Computed values

When a sheet of Sb2SeTe2 in R3m (1 layer) is calculated with PBE+D4, the theoretical band gap is 0.89 eV. When bulk Sb2SeTe2 (alloy, R-3m) is measured, the band gap is 0.42 eV (98 K, FTIR). When a CsCl-type AgSc(110) slab (14.4-Å-thick slab) is calculated with WC (remark: doubtful: it includes the strain energy of another functional's geometry), the surface energy is 1.27 J/m². We ran PBEsol on a B₂Co₂La(100) slab in I4/mmm, no. 139 (7.1-Å-thick slab) and found that its theoretical band gap is 0.00 eV. In experiments on bulk B2Co2La (I4/mmm), the band gap is 0 eV (metallic, no gap). When an AlAs₅Ga₄(010) slab in Cm, no. 8 (4.1-Å-thick slab) is calculated with AM05, the electron affinity is 3.43 eV. We ran PBE on a sheet of rucklidgeite (Bi₂PbTe₄) in R3̄m, no. 166 (1 ML) and found that its ionization potential is 5.45 eV. We ran PBE on S₃Sr₂Zn in Pnma, no. 62 and found that its volume is 24.0 Å³ per atom. When the (001) surface of LuN in Fm-3m (7.0 Å film) is calculated with PBEsol, the electron affinity is 3.07 eV. When N₂NbTa in P6̄m2, no. 187 is calculated with PET-MAD-S 1.6 (machine-learned potential) (remark: without LO-TO splitting), the top optical phonon is 669 cm⁻¹.